{"compound": "CaBe2Te3", "space_group": "Imm2", "method": "DFT-HSE06", "computed band gap [eV]": 2.35}
{"compound": "MgZn2Te3", "space_group": "Cc", "method": "DD-RSH-CAM with spin-orbit coupling", "computed band gap [eV]": 2.76}
{"compound": "Sn2Te3", "space_group": "R-3m", "method": "DFT-HSE06", "computed band gap [eV]": 0.00}
{"compound": "Th3AsN3", "space_group": "R-3", "method": "DD-RSH-CAM with spin-orbit coupling", "computed band gap [eV]": 1.01}
{"compound": "Mg3Te2Se", "space_group": "Cc", "method": "DD-RSH-CAM with spin-orbit coupling", "computed band gap [eV]": 3.71}
{"compound": "Cs2AgBiCl6 double perovskite", "space_group": "Fm-3m", "method": "DD-RSH-CAM with spin-orbit coupling", "computed band gap [eV]": 3.55, "experiment": "band gap = 2.5 eV (single crystal, diffuse reflectance)"}
{"compound": "Lu2ZrO5", "space_group": "Cmcm", "method": "DD-RSH-CAM with spin-orbit coupling", "computed band gap [eV]": 7.35}
{"compound": "HgTeSe2", "space_group": "P42/mmc", "method": "rev-vdW-DF2", "computed band gap [eV]": 0.00}